First-principles data

compound, symmetry, case, method, remark, result, observed
α-FeBiO3, -, pressurized to 10 GPa, DFT-PBE, -, lattice constant a 5.534 Å; lattice constant c 13.36 Å; density 8.800 g/cm³; mean distance to the nearest neighbour 2.020 Å; shortest distance from O to its first shell of neighbours 1.942 Å; longest distance from O to its first shell of neighbours 2.396 Å, "FeBiO3 (rhombohedral R3c) at ambient pressure: density = 8.33 g/cm³ (powder, X-ray density, XRD Rietveld); FeBiO3 (R3c) at ambient pressure: a = 5.572, c = 13.835 Å (10 K, diffraction)"
TiPbN2, P3m1, -, DFT-PBE, -, calculated band gap 0.41 eV, -
Zr2PbSrO6, P4/mmm, cell parameters taken from SrCaZr2O6, r2SCAN+rVV10, -, mean electron effective mass 0.82 m_e, -
BaSi6N8, Imm2, "+1% biaxial strain in the (100) plane, other dimensions held", HSE06@PBE, -, calculated band gap 4.55 eV, -
Nb3ZrSi2Ge2, Pmm2, (001)-plane biaxial strain: +1.6%, DFT-PBEsol, -, volume 16.8 Å³/atom, -
Cd3PSb, Cmme, -, DFT-PBE, -, density of states within about 0.2 eV of the Fermi level 0.288 states/eV per atom, -
ordered InGa0.5Al0.5O3, R3, "uniaxial ε_[1-100] = -2.25%, ε_⊥ = 0", MACE-MPA-0 (machine-learned potential), -, "energy relative to the unstrained cell 5.783 meV/atom; uniaxial stress, positive in tension -7.644 GPa", -
GeAl2HfO6, P4/mmm, -, DFT-PBE, -, formation energy -2.38 eV/atom, -
Al2NP, R3m, (0001)-plane biaxial strain: +2.4%, vdW-DF-cx, -, lowest optical phonon at the zone centre (negative if imaginary) 146.9 cm⁻¹, -
IrSi2, Fm-3m, "+2.4% uniaxial strain along [001], other dimensions held", WC, -, calculated band gap 0.00 eV, -
Cu5Mo2Ti3, P3m1, pressurized to 15 GPa, AM05, -, density of states within about 0.2 eV of the Fermi level 0.889 states/eV per atom, -
ZrPbO3, Amm2, -, DFT-PBE, -, volume 15.0 Å³/atom, volume = 14.36 Å³/atom (diffraction)
CrTiCAs, R3m, -, DFT-PBEsol, -, volume 12.0 Å³/atom, -
La2MgO4, I4/mmm, -, AM05, -, volume 13.4 Å³/atom, -
cubic TiSrO3, Pm-3m, -, DFT-PBEsol, -, shear modulus (Hill average) 117.4 GPa; Young's modulus (Hill average) 290.6 GPa; energy relative to the Amm2 structure 0.13 meV/atom; Poisson's ratio (Hill average) 0.238; longitudinal speed of sound in a polycrystal 8.140 km/s, "shear modulus = 116.78 GPa (perovskite, 298 K, Hill average of single-crystal elastic constants, ultrasonic pulse), Young's modulus = 285 GPa, Poisson's ratio = 0.226 (perovskite, 298 K, Hill average of single-crystal elastic constants, ultrasonic pulse), longitudinal speed of sound = 8.03 km/s (perovskite, isotropic aggregate value)"
ordered Mo0.75W0.25S2, Imm2, uniaxial strain ∥ [100]: +1.5%, PBE+D3(BJ), -, calculated smallest direct gap 1.513 eV, -
ScAg2Mg, Fm-3m, -, DFT-PBE, -, density 6.119 g/cm³; mean distance to the nearest neighbour 2.929 Å; lattice constant a 6.763 Å; mean distance from the Sc site to its 8 nearest neighbours 2.929 Å, -
Cr2Mo2CN3, P3m1, "(10-10)-plane biaxial strain: +1.5%, cell clamped out of plane", DFT-PBE, doubtful, mean distance to the nearest neighbour 2.099 Å; shortest distance from C to its first shell of neighbours 2.062 Å; longest distance from C to its first shell of neighbours 2.194 Å, -
Ca4BiAs, I4mm, -, r2SCAN+rVV10, doubtful: it includes the strain energy of another functional's geometry, formation energy -0.99 eV/atom, -
Mo3NbS8, P-6m2, -, PBE+D3(BJ), -, density 5.023 g/cm³; mean distance to the nearest neighbour 2.415 Å; lattice constant a 3.186 Å; lattice constant c 23.97 Å; mean distance from the Nb site to its 6 nearest neighbours 2.441 Å, -
TaV2MoO6, R3, +1% uniaxial strain along [0001], WC, -, density of states within about 0.2 eV of the Fermi level 0.398 states/eV per atom; spin polarisation near the Fermi level 74.76 %; largest spin moment on one atom 1.167 μB, -
Sn4S5Te3, Cm, +1.5% biaxial strain in the (100) plane, PBE+D3(BJ), -, "density of states within about 0.4 eV of the Fermi level 0.218 states/eV per atom; energy relative to the unstrained cell 3.640 meV/atom; mean in-plane stress, positive in tension 1.505 GPa", -
In6P4SbAs, C2, -, PET-MAD-S 1.6+D3(BJ) (machine-learned potential), -, volume 27.1 Å³/atom, -
Rh2LaGe2, I4/mmm, pressurized to 8 GPa, DFT-r2SCAN, -, density of states within about 0.2 eV of the Fermi level 0.460 states/eV per atom, -